{"formula": "SrCaPt2Al6", "sg": "Amm2", "xc": "HSE06", "bulk modulus B [GPa]": 81}
{"formula": "RbAgHgSe2", "sg": "I-4m2", "xc": "HSE06", "bulk modulus B [GPa]": 24}
{"formula": "ZrTaAg", "sg": "P4/nmm", "xc": "EAM (force field)", "bulk modulus B [GPa]": 129}
{"formula": "AlN", "sg": "P42/mnm", "xc": "PBEsol", "bulk modulus B [GPa]": 190, "experiment": "AlN (wurtzite, P63mc): bulk modulus 210 GPa (derived from measured elastic constants)"}
{"formula": "MgYAg2", "sg": "P4/mmm", "xc": "PBEsol", "bulk modulus B [GPa]": 70}
{"formula": "CuCo2As2O8", "sg": "P-1", "xc": "PBEsol", "bulk modulus B [GPa]": 76}
{"formula": "SbAlO3", "sg": "R3m", "xc": "SevenNet-l3i5+D3(BJ) (machine-learned potential)", "bulk modulus B [GPa]": 101}
{"formula": "YSc2Ag3S6", "sg": "P31m", "xc": "PBEsol", "bulk modulus B [GPa]": 75}
{"formula": "Ca4Mn5CuNi2As8", "sg": "Fmm2", "xc": "PET-OMat-S (machine-learned potential)", "bulk modulus B [GPa]": 69}
{"formula": "HfTaSi", "sg": "I4/mmm", "xc": "MACE-MPA-0 (machine-learned potential)", "bulk modulus B [GPa]": 177}
{"formula": "Ti4CrGa3", "sg": "I4/mmm", "xc": "PBEsol", "bulk modulus B [GPa]": 143}
{"formula": "YInSe3", "sg": "P3m1", "xc": "rVV10", "bulk modulus B [GPa]": 36}
{"formula": "LaPd3Ge", "sg": "Imma", "xc": "PBEsol", "bulk modulus B [GPa]": 98}
{"formula": "Sb2Te2Se", "sg": "Cm", "xc": "r2SCAN+D3(BJ)", "bulk modulus B [GPa]": 30, "experiment": "Sb2Te2Se (R-3m): bulk modulus 44 GPa (powder, high-pressure X-ray diffraction)"}
{"formula": "SrPd2GaSi", "sg": "P4/nmm", "xc": "PET-MAD-S 1.6 (machine-learned potential)", "bulk modulus B [GPa]": 94}
{"formula": "K2TeBr4I2", "sg": "C2/m", "xc": "MACE-MPA-0 (machine-learned potential)", "bulk modulus B [GPa]": 7}
{"formula": "Sc5Ru4Au", "sg": "P4/mmm", "xc": "PBEsol", "bulk modulus B [GPa]": 146}
{"formula": "VIr2Zn", "sg": "P4/mmm", "xc": "PBEsol", "bulk modulus B [GPa]": 252}
{"formula": "PdAu5InSb", "sg": "Amm2", "xc": "PBEsol", "bulk modulus B [GPa]": 140}
{"formula": "Mg2MnBr6", "sg": "P-31m", "xc": "r2SCAN+rVV10", "bulk modulus B [GPa]": 22}
{"formula": "WRhPt", "sg": "Imm2", "xc": "PET-OMat-S (machine-learned potential)", "bulk modulus B [GPa]": 281}
{"formula": "hexagonal perovskite BaNiO3", "xc": "LDA+U", "bulk modulus B [GPa]": 110}
{"formula": "Ca4N2BrI", "sg": "R-3m", "xc": "PBEsol", "bulk modulus B [GPa]": 58}
{"formula": "Cd2HgSeTe2", "sg": "I-4m2", "xc": "Stillinger-Weber (force field)", "bulk modulus B [GPa]": 46}
{"formula": "Ta6Ir5Ru3Al2", "sg": "I4mm", "xc": "PET-OMat-S (machine-learned potential)", "bulk modulus B [GPa]": 244}
{"formula": "MgCu2SiS2Se2", "sg": "Fmm2", "xc": "PBEsol", "bulk modulus B [GPa]": 75}
{"formula": "Ga2Al5N7", "sg": "Imm2", "xc": "MACE-MPA-0 (machine-learned potential)", "bulk modulus B [GPa]": 186}
{"formula": "Co2NbGe2", "sg": "I4/mmm", "xc": "PET-OMat-S (machine-learned potential)", "bulk modulus B [GPa]": 172}
{"formula": "chalcopyrite ZnSiAs2", "xc": "r2SCAN", "bulk modulus B [GPa]": 78}
{"formula": "Rh6CoPt2", "sg": "C2/m", "xc": "PBEsol", "bulk modulus B [GPa]": 281}
{"formula": "BaMg6Ag3Au", "sg": "P-6m2", "xc": "PET-OMAD-S (machine-learned potential)", "bulk modulus B [GPa]": 49}
{"formula": "Ba2MgAl2As4", "sg": "C2/m", "xc": "MACE-MPA-0 (machine-learned potential)", "bulk modulus B [GPa]": 46}